Calculated properties

hybrid DFT (HSE06) run on MgCd3Te4 in I-42m, -0.75% biaxial strain in the (110) plane finished: calculated E_g (direct) = 1.931 eV, orientationally averaged effective hole mass (harmonic average) = 0.278 m₀, E(ε) − E(0) = 0.933 meV per atom, average in-plane normal stress (+ tensile, − compressive) = -0.486 GPa
GW (G0W0@HSE06) run on Na2CdSnCl6 in R3 finished: calculated E_g (direct) = 5.283 eV
DD-r2SCANH run on Fr3KBr4 in Cmmm, -3% uniaxial strain along [010] finished: calculated E_g (direct) = 6.635 eV
hybrid DFT (HSE06) run on BaLaNO in R3m, (0001) in-plane biaxial strain of -2.4%, no out-of-plane cell relaxation finished: calculated E_g (direct) = 1.690 eV, orientationally averaged effective hole mass (harmonic average) = 0.953 m₀
AK13 run on monoclinic L-histidine (C6H9N3O2) finished: calculated E_g (direct) = 4.912 eV
hybrid DFT (HSE06) run on Rb2Ag2ZrSe4 in C222, at 2 GPa finished: calculated E_g (direct) = 2.897 eV, median photon energy of the optical transitions = 6.238 eV
hybrid DFT (HSE06) run on ordered In0.25Al0.75As0.25Sb0.75 in Pmm2 finished: calculated E_g (direct) = 1.210 eV
r2SCAN+rVV10 run on Ti2SnPtS8 in P3m1, (0001) in-plane biaxial strain of -2.4%, no out-of-plane cell relaxation finished: calculated E_g (direct) = 0.679 eV
HSE06+D3 run on tellurite (tellurium(IV) oxide) finished: calculated E_g (direct) = 3.453 eV; vs experimental value: optical gap 3.7 eV (optical absorption)
DFT (LDA) run on ScGaN2 in P3m1, at 3 GPa finished: calculated E_g (direct) = 2.355 eV
HISS run on BaCr2O5 in Pmmn, +1.5% uniaxial strain along [001] finished: calculated E_g (direct) = 3.890 eV
hybrid DFT (HSE06) run on NaLi5S6 in R32 finished: calculated E_g (direct) = 1.914 eV
GW (G0W0@HSE06) run on antifluorite rubidium(I) oxide, external pressure of 2 GPa finished: calculated E_g (direct) = 4.327 eV
PBEsol0 run on ordered Ba0.5Sr0.5SnCl6 in R-3m finished: calculated E_g (direct) = 4.387 eV
hybrid DFT (HSE06) run on Ca3Sc3Sn2TaO14 in P321, at 6 GPa finished: calculated E_g (direct) = 4.805 eV, orientationally averaged effective hole mass (harmonic average) = 1.611 m₀
DD-RSH-CAM run on Al8C2S7O in Cm, +1.5% biaxial strain in the (010) plane finished: calculated E_g (direct) = 3.514 eV